First-principles data

tetragonal AgCuSn [#107] | PET-OMAD-S (machine-learned potential) | volume per atom: 17.3 A^3/atom
cubic LiCdPtSn [#216] | PET-MAD-S 1.6 (machine-learned potential) (remark: without LO-TO splitting) | highest phonon wavenumber at q = 0 (without LO–TO splitting): 305 cm-1
C15 HfZn2 [#227] | RPBE | calculated band-gap energy: 0.00 eV; vs expt.: band gap 0 eV (cubic Laves, MgCu2 type, a metal, no gap)
orthorhombic CoNi2Si6 [#71], +1.5% [100] uniaxial strain | GGA-PBEsol | a-axis length: 3.836 Å | b lattice parameter: 5.303 Å | cell length c: 11.32 Å | theoretical density: 4.972 g/cc | nearest-neighbor distance averaged over all atoms: 2.304 Å | shortest Co nearest-neighbour distance: 2.293 Å
TiSi2-type RuAl2 | PET-MAD-S 1.6 (machine-learned potential) (remark: without LO-TO splitting) | highest phonon wavenumber at q = 0 (without LO–TO splitting): 466 cm-1
trigonal Se [#152] | HSE | calculated Eg^dir: 1.048 eV; vs expt.: smallest direct gap 1.95 eV (at an unstated temperature)
rhombohedral Bi2Sb2S3Se3 [#160], under an applied pressure of 1 GPa | PET-OMat-S+D3(BJ) (machine-learned potential) | volume per atom: 25.4 A^3/atom
orthorhombic MnFeNi2 [#47] | LDA (VWN) | DOS within ~0.4 eV of EF: 1.067 states/eV per atom | largest local magnetic moment (spin contribution): 2.607 μB
orthorhombic Cs2Pb2Cl3Br3 [#47], +0.8% [010] uniaxial strain | LDA | calculated Eg^dir: 1.424 eV; vs expt.: unstrained CsPbBr1.5Cl1.5 (alloy, Pnma): band gap 2.72 eV
tetragonal CaZn2Ga2 [#129] | GGA-PBEsol | theoretical density: 5.544 g/cc | nearest-neighbor distance averaged over all atoms: 2.632 Å | a-axis length: 4.124 Å | cell length c: 10.93 Å | avg. 1NN shell distance (Ga site): 2.544 Å
trigonal Ga2AlP2Sb [#156] | GGA-PBEsol | compression modulus: 70 GPa
wurtzite MgO, (0001)-plane biaxial strain: +0.75% | GGA-PBE | a-axis length: 3.337 Å | cell length c: 5.056 Å | theoretical density: 2.746 g/cc | nearest-neighbor distance averaged over all atoms: 1.995 Å | shortest O nearest-neighbour distance: 1.995 Å | distance from O to its farthest first-shell neighbor: 2.009 Å; vs expt.: unstrained MgO (periclase, Fm-3m): density 3.6 g/cm³ (specific gravity)
dhcp Pd [P63/mmc], +2% biaxial strain in the (0001) plane | GFN1-xTB (tight binding) (remark: without LO-TO splitting) | highest phonon wavenumber at q = 0 (without LO–TO splitting): 195 cm-1
monoclinic MnFe2Pd3Ni6 [#6], -1.5% [001] uniaxial strain | GGA-PBEsol | total magnetic moment per atom: 1.18 μ_B/atom
trigonal WMoN2 [#164], (10-10)-plane biaxial strain: +1.6% | GGA-PBE | volume per atom: 10.4 A^3/atom
monoclinic Ge5Si7 [#8], (001)-plane biaxial strain: -1% | MACE-MPA-0 (machine-learned potential) | elastic strain energy: 1.746 meV/atom | ⟨σ∥⟩ (tension positive): -1.306 GPa
CoNi3Si8 [Pmmm], at 10 GPa | GGA-PBEsol | volume per atom: 12.1 A^3/atom
MoSi2-type Au2Al [I4/mmm] | GGA-PBEsol | volume per atom: 16.1 A^3/atom
MnAlF5 [Cmcm], spins ferromagnetic | optB86b-vdW+U | largest local magnetic moment (spin contribution): 4.705 μB; vs expt.: MnAlF5 (phase not stated): ordered moment 4.05 μB (for Mn, 1.2 K)
orthorhombic HfWTi2O8 [#44], -1.6% [010] uniaxial strain | GGA-PBEsol | total magnetic moment per atom: 0.14 μ_B/atom
orthorhombic La2Co3 [#64], +2% [100] uniaxial strain | GGA-PBE | distance from Co to its farthest first-shell neighbor: 2.446 Å | mean transverse strain ε_trans: -0.925 %
orthorhombic NiCdO4 [#38], under an applied pressure of 10 GPa | vdW-DF-C09 | volume per atom: 9.8 A^3/atom
trigonal GaAlSb2 [#156] | LDA | volume per atom: 28.1 A^3/atom
rutile NbO2 | LDA | DOS within ~0.2 eV of EF: 0.505 states/eV per atom | polycrystalline shear modulus in the Voigt-Reuss-Hill approximation: 96.30 GPa | Hill Young's modulus EH: 258.1 GPa | elastic stiffness constant C11: 349.4 GPa | elastic stiffness constant C12: 275.0 GPa | elastic stiffness constant C13: 204.5 GPa; vs expt.: NbO2 (tetragonal, I41/a): shear modulus 97.7 GPa (298 K, Hill average from single-crystal constants, ultrasonic pulse)
SnSiO4 [P21/c], +1.2% biaxial strain in the (001) plane | rigid-ion Morse (force field) | elastic strain energy: 3.930 meV/atom | ⟨σ∥⟩ (tension positive): 5.030 GPa
cubic LaFeO3 [#221] | vdW-DF-C09 | calculated band-gap energy: 0.00 eV
monoclinic CuZn3O4 [#12], (001)-plane biaxial strain: -0.5% | PET-OMat-S (machine-learned potential) | elastic strain energy: 0.461 meV/atom | ⟨σ∥⟩ (tension positive): -1.440 GPa
HgAs2O6 [P-31m] | revPBE (remark: without LO-TO splitting) | highest phonon wavenumber at q = 0 (without LO–TO splitting): 667 cm-1
monoclinic Nb2AsP [#7], +0.5% [010] uniaxial strain | CHGNet 0.3.0+D3(BJ) (machine-learned potential) | elastic strain energy: 0.175 meV/atom | σ (uniaxial, tension positive): 0.734 GPa
SrCaHfBiO6 [F-43m] | PET-OMat-S (machine-learned potential) | volume per atom: 15.3 A^3/atom
cubic perovskite PbSnO3 | GGA-PBEsol | compression modulus: 152 GPa
potarite (PdHg) [P4/mmm] | PET-OMat-S (machine-learned potential) | polycrystalline shear modulus in the Voigt-Reuss-Hill approximation: 31.78 GPa | Hill Young's modulus EH: 87.16 GPa | elastic stiffness constant C11: 148.7 GPa | elastic stiffness constant C12: 88.06 GPa | elastic stiffness constant C13: 101.3 GPa | elastic stiffness constant C33: 136.5 GPa